Computed values

We ran r²SCAN on MoN(10-10) (P6_3/mmc) and found that its adsorption energy of F by r2SCAN is -1.78 eV.

When LiRbO (Pnma) is measured, the volume is 17.11 Å³/atom (diffraction). When LiRbO (P4/nmm) is calculated with optB86b-vdW, the volume is 15 Å³ per atom.

In the lab, NbS (P-6m2) shows a volume of 15.55 Å³/atom (diffraction). When NbS (P4/nmm) is calculated with r2SCAN+rVV10, the volume is 16 Å³ per atom.

We ran r2SCAN+rVV10 on AcPb2Br2F5 (P4/nmm) and found that its calculated band gap is 3.3 eV.

We ran r²SCAN on CoFe6Mn(11-26) (R-3m) and found that its surface energy is 2.5 J/m².

When Ir2AlO6 (P4_2/mnm) is calculated with r²SCAN, the density is 9.33 g/cm³, the cohesive energy is 5.45 eV/atom and the states at Fermi level is 0.351 per eV per atom.

We ran r2SCAN+rVV10 on Ru4TeSe7 (P2_1) and found that its shear modulus is 101 GPa and its Young's modulus is 247 GPa.

When ZnPtGe (F-43m) is calculated with RPA on RPBE's orbitals, for r2SCAN+rVV10's lowest face, the surface energy by the RPA is 1.13 J/m².

We ran r²SCAN on YSb3S4Br4(101) (Pm) and found that its surface energy is 0.1 J/m².

When GaMo2B2(210) (P4/mbm) is calculated with r²SCAN, the surface energy is 2.0 J/m².

When CuBS2 (Pca2_1) is calculated with r²SCAN, the bulk modulus is 122 GPa.

When Ti6BiS13Cl (R3) is calculated with HSE06+D3, the density is 3.51 g/cm³ and the energy above competing phases is 114 meV/atom.

We ran r2SCAN+rVV10 on WSn2Cs2N4 (R-3) and found that its volume is 25 Å³ per atom.

When TaSi2 (P6222) is measured, the work function is 4.71 eV (298 K). We ran r²SCAN on hexagonal TaSi2(20-21) and found that its work function is 4.4 eV.

We ran derived from HSE06, and from the study of self-trapping (r2SCAN, with the carrier's self-interaction removed), with any spin-orbit correction on Zn16(O2)2(OH)15F13 (P1) and found that its calculated band gap, with any spin-orbit shift, less the depth of the self-trapped hole's level is 1.29 eV.

We ran HSE on Ge3Si9N16 (P-6) and found that its calculated least direct gap is 5.36 eV and its calculated band gap with spin-orbit coupling is 5.26 eV.